Calculated properties

Crystal, Space group, System, Theory, Remark, Result, lab value
SrRh2SiGe, Fmm2, Fmm2 order, r²SCAN, -, density ρ 7.075 g/cm^3; nearest-neighbor distance averaged over all atoms 2.557 angstrom; unit-cell parameter a 5.873 angstrom; unit cell dimension b 17.62 angstrom; c 10.73 angstrom, -
indium telluride (In₄Te₃), Pnnm, -3% equibiaxial strain in (100), r²SCAN, -, V/N 31.8 Å³ per atom, unstrained In4Te3 (Pnnm): volume = 31.62 Å³/atom (diffraction)
WNi₄ intermetallic, I4/m, +3% equibiaxial strain in (110), r²SCAN, -, electronic density of states near the Fermi level (within about 0.2 eV) 0.912 states/eV per atom; E(ε) − E(0) 20.93 meV atom⁻¹; average of the two in-plane principal stresses (tension taken as positive) 9.379 GPa, -
K2CaPbI6, Fm-3m, on the lattice of K2CaPbBr6, r²SCAN, -, reciprocal of the direction-averaged inverse hole effective mass 0.842 m₀; median photon energy of the optical transitions 6.421 eV, -
2H delafossite AgAlO₂, -, shear strain of +2.4% between the [112̄0] and [11̄00] directions, r²SCAN, doubtful: two programs disagree under PBEsol, reciprocal of the direction-averaged inverse hole effective mass 2.575 m₀, -
HfSSe, P2, -, r2SCAN+D3(BJ), -, mean Hf-site bond distance (CN = 4) 2.448 angstrom, -
Sc9Al3N2, P-3m1, +3% biaxial strain in the (0001) plane, HSE, -, theoretical band gap 0.00 eV, -
C₁₄H₁₀, P2₁, -, SOGGA, -, reciprocal of the direction-averaged inverse hole effective mass 2.260 m₀, -
CdHg₅S₂Se₄, P1, -, GGA-PBEsol, -, V/N 27.7 Å³ per atom, -
Co₃Au₃Sn₂ intermetallic, Pm, +2% axial strain along [010] at fixed cross-section, GGA-PBEsol, -, electronic density of states near the Fermi level (within about 0.4 eV) 1.021 states/eV per atom; largest on-site spin moment 1.236 μ_B; E(ε) − E(0) 4.194 meV atom⁻¹; uniaxial normal stress (compression negative) 4.021 GPa, -
HgSn3TeSe3, Amm2, -, optB88-vdW, -, electronic density of states near the Fermi level (within about 0.2 eV) 0.234 states/eV per atom, -
Co₂Pt₂Cu₃ intermetallic, C2/m, -, HSEsol, -, electronic density of states near the Fermi level (within about 0.2 eV) 0.312 states/eV per atom; spin polarization near the Fermi level -25.67 %; largest on-site spin moment 2.367 μ_B, -
VZnGa intermetallic, P6₃/mmc, -, HSE, -, electronic density of states near the Fermi level (within about 0.2 eV) 0.404 states/eV per atom; spin polarization near the Fermi level -33.05 %; largest on-site spin moment 2.186 μ_B, -
HfNi₄Zn intermetallic, F4̄3m, -, r²SCAN, -, E_f -0.41 eV atom⁻¹, -
hafnium carbide (Hf₃C₂), P3̄m1, -, WC, -, electronic density of states near the Fermi level (within about 0.2 eV) 0.498 states/eV per atom, -
InGa₆Sb₅As₂, R3m, -, GGA-PBEsol, -, electronic density of states near the Fermi level (within about 0.4 eV) 0.052 states/eV per atom, -
C₂H₈NO₂P, P2₁/c, -, HISS, -, theoretical minimum direct band gap 7.987 eV; reciprocal of the direction-averaged inverse hole effective mass 1.810 m₀, -
MoAu₃Ni intermetallic, C2/c, -, r²SCAN, -, density ρ 15.73 g/cm^3; nearest-neighbor distance averaged over all atoms 2.649 angstrom; unit-cell parameter a 4.867 angstrom; unit cell dimension b 13.84 angstrom; c 4.864 angstrom; angle between the a and c axes of the conventional cell 106.0 °, -
FeCoCl₃I, P1, using the CuCoCl₃I cell parameters, GGA-PBEsol, -, magnetic moment per atom 1.17 μB per atom, -
barium magnesium fluoride (Ba₂MgF₆), I4/mmm, -, HSEsol, -, theoretical minimum direct band gap 8.987 eV, -
YScSe2O6F2, Pm, +1.6% biaxial strain in the (010) plane, RS-DDH, -, theoretical band gap 6.54 eV, -
Ba3SeO6, R-3, -, GGA-PBEsol, -, E_f -2.18 eV atom⁻¹, -
SiGe₅O₁₂, Cm, at 6 GPa, GW (G₀W₀@HSE06), -, theoretical band gap 7.17 eV, -
hexagonal Cr₂N, -, -1.6% uniaxial deformation along [0001], r²SCAN, -, electronic density of states near the Fermi level (within about 0.2 eV) 0.973 states/eV per atom; E(ε) − E(0) 1.558 meV atom⁻¹; uniaxial normal stress (compression negative) -3.830 GPa, -
HfNb₂In intermetallic, P4/mmm, -, GGA-PBEsol, doubtful, avg. Fermi velocity v_F 2.802 10⁵ m/s, -
AlB₅N₅P, P6̄m2, -, r2SCAN+rVV10, -, unit-cell parameter a 2.898 angstrom; c 20.30 angstrom; density ρ 2.049 g/cm^3; nearest-neighbor distance averaged over all atoms 1.673 angstrom, -
In3Ga2AlP6, Pm, +4.5% shear strain between [010] and [100], rSCAN, -, theoretical band gap 1.44 eV, -
MnAl₂GeO₆, R3, -, GGA-PBEsol, -, arithmetic mean of the Voigt and Reuss shear moduli 103.7 GPa; E_Hill 267.2 GPa; elastic stiffness c11 389.5 GPa; elastic stiffness c12 166.5 GPa; elastic stiffness c13 113.7 GPa; elastic stiffness c33 345.3 GPa, -
Sn5Se4Te, I4/mmm, -, PET-OMat-S (machine-learned potential), -, E_f -0.40 eV atom⁻¹, -
InAu3O6, P-1, -, r²SCAN, doubtful: two programs disagree under PBEsol, electron effective mass m* 0.87 m₀, -
ScTaBi intermetallic, I4/mmm, -, optPBE-vdW, -, E_f -0.21 eV atom⁻¹, -
Sc3S4, C2/m, -, r²SCAN, -, E_f -2.23 eV atom⁻¹, -